Formula, Space group, Theory, Remark, Result, expt.
sodium orthoborate, P-62m, r2SCAN, -, magnetization M 0.00 Bohr magnetons per atom, -
Co2 O5 Pt1, C2/c, r²SCAN+U, -, formation energy from the elements -0.95 eV per atom, -
F5 Li2 Mo1, C2/m, r²SCAN+U, -, magnetization M 0.00 Bohr magnetons per atom, -
Ta14Re2PdSe2, I4/mmm, r2SCAN, -, magnetization M 0.00 Bohr magnetons per atom, -
Fe3Br6Cl2, P1, r2SCAN, -, calculated smallest direct gap 0.97 eV, -
BeH(BH4), I212121, PBE, -, cell volume per atom 8.9 Å³ per atom, -
Si2 Te1 Tl1, P-3m1, PBE, -, formation energy from the elements 0.04 eV per atom, -
thallium gallium diselenide, I4/mcm, HSE06, -, magnetization M 0.00 Bohr magnetons per atom, -
Ir2 Sn2 Th1, P4/nmm, r2SCAN, -, magnetization M 0.00 Bohr magnetons per atom, -
I12 Mn1 Zr6, R-3, r²SCAN+U+rVV10, -, cell volume per atom 33.6 Å³ per atom, -
Lu1 Na1 O2, C2/c, r²SCAN+rVV10, -, ρ 7.56 g/cc; energy relative to competing phases -147 meV per atom; cohesive energy (E_coh) 5.97 eV per atom, -
K1 O3 Ru1, P6_3/mmc, r2SCAN, -, cell volume per atom 13.2 Å³ per atom, -
KCoP, P4/nmm, r2SCAN, -, modulus of rigidity 12 GPa; modulus of elasticity 29 GPa, -
AgBaNdTe3, Cmcm, PBE, 4f moments left out, magnetization M 0.00 Bohr magnetons per atom, -
B1 Ca2 N5, I-4m2, HSE06, -, calculated smallest direct gap 3.76 eV, -
Ir1 Sc1 Te1, F-43m, PBE, -, ρ 9.50 g/cc; cohesive energy (E_coh) 5.51 eV per atom; Fermi-level density of states 0.02 per eV per atom, -
Ga3MoO6, R-3, r2SCAN, -, ρ 6.61 g/cc; energy relative to competing phases 52 meV per atom; cohesive energy (E_coh) 5.11 eV per atom, -
As2 Ca2 Cu1, P6_3/mmc, r2SCAN, -, magnetization M 0.00 Bohr magnetons per atom, -
Ge2 Li1 Na7 O8, P1, r2SCAN, -, cell volume per atom 12.9 Å³ per atom, -
Mg2Hf3Zr2O12, P-1, PBE, -, ρ 7.03 g/cc; energy relative to competing phases 31 meV per atom; cohesive energy (E_coh) 7.05 eV per atom, -
rock-salt CoO, Fm-3m, r²SCAN+rVV10, -, calculated smallest direct gap 1.39 eV, -
Au1 Te1 Tl1, P4/nmm, r2SCAN, -, ρ 9.91 g/cc; cohesive energy (E_coh) 2.70 eV per atom, -
Ce1 Pt1 Si2, Cmcm, r2SCAN, -, cell volume per atom 19.0 Å³ per atom, volume 18.99 Å³/atom (diffraction)
La1 O6 Sr1 Ti2, Imm2, r²SCAN+U, -, site magnetic moment (max.) 0.36 Bohr magnetons; Js 0.10 T; absolute value of the spin polarization at EF 100 %; energy change from FM to the most stable non-FM ordering 9 meV per magnetic atom, -